Computed values

r2SCAN predicts that Ag2MgHfO4 in C2/c has a calculated band gap Eg of 2.31 eV.
r2SCAN gives YAgO2 in R-3m a bulk modulus B0 of 116 GPa.
r2SCAN+rVV10 predicts that calcium scandate in Pnma has a shear elastic modulus of 94 GPa and a modulus of elasticity of 236 GPa.
r2SCAN+rVV10 predicts that (NH4)3Ti4O6F7 in C2 has a density of 3.12 g/cm³, a signed distance to the hull of all other phases (positive above) of 107 meV/atom and an energy of cohesion of 4.65 eV per atom.
r2SCAN gives RaSc2Os in Cmcm a density of 6.11 g/cm³ and an energy of cohesion of 4.68 eV per atom.
r2SCAN predicts that BiRe2O6 in C2/c has a density of 10.27 g/cm³, a signed distance to the hull of all other phases (positive above) of -22 meV/atom and a Fermi-level density of states of 0.25 per eV per atom.
r2SCAN predicts that LaMg2TaN4 in I-42m has a bulk modulus B0 of 119 GPa.
rev-vdW-DF2 gives SiAsS in P-1 a total magnetic moment per atom of 0.00 Bohr magnetons per atom.
PBEsol predicts that Na3Mg2NbO6 in C2/m has a bulk modulus B0 of 105 GPa.
G0W0 with spin-orbit coupling predicts that Hg3WO5 in P3m1 has a calculated band gap Eg of 2.30 eV.
PBEsol predicts that Pt5Cu in I4/mmm has a ΔHf of -0.07 eV per atom.
r2SCAN predicts that ThZrSb in P4/nmm has a shear elastic modulus of 40 GPa and a modulus of elasticity of 106 GPa.
r2SCAN+rVV10 gives copper indium diselenide in C2/m a total magnetic moment per atom of 0.00 Bohr magnetons per atom.
r2SCAN predicts that copper(I) vanadate in I-42m has an average volume per atom of 11.5 A^3/atom.
r2SCAN gives Lu2Ru in I4/mmm a ΔHf of -0.44 eV per atom.
r2SCAN gives Y2Si2O7 in P21/m a shear elastic modulus of 63 GPa and a modulus of elasticity of 160 GPa. In the lab, Y2Si2O7 (C2/m) shows a shear modulus of 65 GPa. In the lab, Y2Si2O7 (beta (type C), C2/m) shows a Young's modulus of 188 GPa (ceramic, 300 K, nanoindentation).